* V2NbHfO8 in #8: HSE06 largest single-site spin moment (m_max) 1.425 μ_B
* ZnHgS2(010) in #26, film thickness 20.7 Å: vdW-DF-C09 ionization potential (IP) 5.65 eV
* MgTi2Ir2 in P4/mbm, (100) surface, 11.1 Å film: PBEsol specific surface energy 2.31 J/m^2
* B-V2O5 in #15: r2SCAN density ρ 4.236 g/cm³, avg. NN distance r_NN 1.701 Å, a 11.88 Å, lattice parameter b 4.649 Å, c-axis lattice parameter 5.318 Å, β (conventional cell) 103.8 ° [expt.: a = 11.972, b = 4.702, c = 5.325 Å (powder, X-ray diffraction, on the paper's own axes); V2O5 (Pmmn): density = 3.357 g/cm³]
* TaZrN3(100) in #62, film thickness 11.4 Å: r2SCAN ionization potential (IP) 5.67 eV
* In3Al3P5Sb in Pm, Pb substituting for In (next to 4 P), 1 in 6: LDA (remark: doubtful: it includes the strain energy of another functional's geometry) ΔE_sub 1.44 eV
* Ag3AuMg in #15, Cu replacing Mg, 1 in every 6 substituted: r2SCAN a 4.056 Å, lattice parameter b 21.02 Å, c-axis lattice parameter 4.023 Å, average distance from the dopant site to its 12 nearest neighbors 2.862 Å, ΔV/V (per-atom volumes) -1.040 %
* AlInAsSb in #59, neutral Al-on-Sb antisite defect, 32 atoms/cell: PBEsol D(E) averaged from about 0.4 eV below to about 0.4 eV above E_F 0.390 states/eV per atom